{"formula": "orthorhombic tridymite (SiO2)", "sg": "#20", "case": "uniaxial [100] strain of +1.6%, laterally clamped", "experiment": "unstrained SiO2 (P42/mnm): optical gap = 8.75 eV (single crystal, 290 K, optical absorption threshold)", "xc": "DFT-HSE06", "computed lowest direct bandgap [eV]": 7.306}